PBEsol run on strontium ruthenium iron oxide (Sr2RuFeO6) in Fm-3m (remark: doubtful) finished: bulk modulus = 125 GPa
PBE run on LiSbF4 in R-3m finished: bulk modulus = 51 GPa
LDA run on Ag finished: bulk modulus = 140 GPa; vs experiment: bulk modulus 100 GPa (approximate value)
PBEsol run on CsCl-type AuZn finished: bulk modulus = 143 GPa; vs experiment: bulk modulus 122 GPa (neutron scattering in a pressure cell)
PET-MAD-S 1.6 (machine-learned potential) run on LaZn3Si2 in P6/mmm finished: bulk modulus = 86 GPa
Stillinger-Weber (force field) run on Zn6S5Te in P3m1 finished: bulk modulus = 105 GPa
PET-OMat-S (machine-learned potential) run on intermetallic MnFe3 in C2/m finished: bulk modulus = 72 GPa
PBEsol run on lithium vanadium niobium oxide (Li2VNbO6) in P4/m finished: bulk modulus = 159 GPa
r2SCAN run on intermetallic NiAl2 in I4/mmm finished: bulk modulus = 140 GPa
PET-MAD-S 1.6 (machine-learned potential) run on Sr2TlAsI2 in P-6m2 finished: bulk modulus = 25 GPa
SevenNet-l3i5 (machine-learned potential) run on scandium tantalum indium carbide (ScTaInC) in P3m1, ordering with P3m1 symmetry, 33% of pairs unlike finished: bulk modulus = 126 GPa
PBE run on aluminum niobium oxide (AlNbO4) in I4_1/a finished: bulk modulus = 204 GPa
PBE run on Ca3Ag3P2Bi in P-6 finished: bulk modulus = 58 GPa
SevenNet-0 (machine-learned potential) run on ruthenium platinum nickel silicide (Ru2PtNiSi4) in Pm finished: bulk modulus = 161 GPa
SevenNet-l3i5+D3(BJ) (machine-learned potential) run on ordered Ta1.5Nb1.5Br8 in Cm finished: bulk modulus = 30 GPa
PET-MAD-S 1.6 (machine-learned potential) run on TiTaAl6 in Cmmm finished: bulk modulus = 112 GPa
SevenNet-l3i5 (machine-learned potential) run on Co3Pd5Ni2 in P3m1 finished: bulk modulus = 189 GPa
SevenNet-l3i5+D3(BJ) (machine-learned potential) run on ordered Ga0.5Al0.5N in P3m1 finished: bulk modulus = 191 GPa
PBE run on lithium manganese cobalt phosphide (Li2MnCoP2) in P-4m2 finished: bulk modulus = 78 GPa
PET-OMat-S (machine-learned potential) run on niobium chromium aluminum carbide (NbCrAlC) in P6_3mc finished: bulk modulus = 155 GPa
PET-OMat-S (machine-learned potential) run on Ag3SbTe4 in Pm-3m finished: bulk modulus = 56 GPa
PBE run on ordered Sn0.25Ge0.5Si0.25O2 in Cmm2 finished: bulk modulus = 208 GPa
PET-OMat-S (machine-learned potential) run on calcium nickel hydride (Ca2NiH4) in Cmmm finished: bulk modulus = 42 GPa
PET-OMAD-S (machine-learned potential) run on ordered In0.8Ga0.2Sb in R3m finished: bulk modulus = 42 GPa
LDA run on wurtzite Si0.5Ge0.5 in P6_3mc finished: bulk modulus = 86 GPa
SevenNet-0 (machine-learned potential) run on YHfZr3AlN2 in P3m1 finished: bulk modulus = 125 GPa
optB88-vdW run on ZrSiTe in P4/nmm finished: bulk modulus = 50 GPa; vs experiment: bulk modulus 40.9 GPa (single crystal, high-pressure single-crystal X-ray diffraction)
PBEsol run on RbYOTe in Pmm2 finished: bulk modulus = 29 GPa
PET-MAD-S 1.6 (machine-learned potential) run on PtPdSi in Amm2 finished: bulk modulus = 186 GPa
PBEsol run on ordered In0.5Ga0.5N in P3m1 finished: bulk modulus = 153 GPa
MACE-MPA-0 (machine-learned potential) run on niobium molybdenum nitride (NbMoN2) in P6_3/mmc finished: bulk modulus = 424 GPa
PET-MAD-S 1.6+D3(BJ) (machine-learned potential) run on CuAu-ordered In0.5Ga0.5Sb finished: bulk modulus = 46 GPa